First-principles data

In₅BN₆ (space group No. 25) by DFT-PBE -> atomic volume 14.2 Å³ per atom
ZnHgSSe (space group No. 156), -1% biaxial strain parallel to (11-20) by Stillinger-Weber (force field) -> atomic volume 23.5 Å³ per atom
CrFe₅O₈ (space group No. 10) by PBE+U -> atomic volume 11.1 Å³ per atom
AuNi (space group No. 12), -1% biaxial strain parallel to (100) by DFT-PBE -> atomic volume 14.1 Å³ per atom
HfN (space group P63/mmc) by CHGNet 0.3.0 (machine-learned potential) -> atomic volume 12.0 Å³ per atom; vs observed: HfN (Fm-3m): volume = 11.53 Å³/atom (diffraction)
Al₂Ga (space group No. 139), under 5 GPa by DFT-PBE -> atomic volume 16.0 Å³ per atom
WHfN₂ (space group No. 174), +1.5% biaxial strain parallel to (0001) by PET-MAD-S 1.6 (machine-learned potential) -> atomic volume 11.8 Å³ per atom
SrAl2TiO6 (space group R32) by vdW-DF -> atomic volume 10.8 Å³ per atom
Al₂ScLuO₆ (space group No. 225) by DFT-PBEsol -> atomic volume 9.5 Å³ per atom
CoFe₅Mn₂ (space group No. 38) by DFT-PBEsol -> atomic volume 10.8 Å³ per atom
paraelectric NbLiO₃ (space group No. 167), under 16 GPa by DFT-PBE -> atomic volume 10.1 Å³ per atom; vs observed: NbLiO3 (R-3c) at ambient pressure: volume = 10.29 Å³/atom (diffraction)
C2GeSi5 (space group Cmm2) by GFN1-xTB (tight binding) -> atomic volume 16.5 Å³ per atom
HfZrO4 (space group I41/a) by DFT-PBEsol -> atomic volume 10.9 Å³ per atom
Cr₄Sr₃BaO₁₂ (space group No. 1) by PBE+U -> atomic volume 11.9 Å³ per atom
Sn2GeSi (space group P-4m2), -1% biaxial strain in the (001) plane by MACE-MPA-0 (machine-learned potential) -> atomic volume 27.6 Å³ per atom
Al₃ScZn₂O₈ (space group No. 166) by DFT-PBEsol -> atomic volume 10.1 Å³ per atom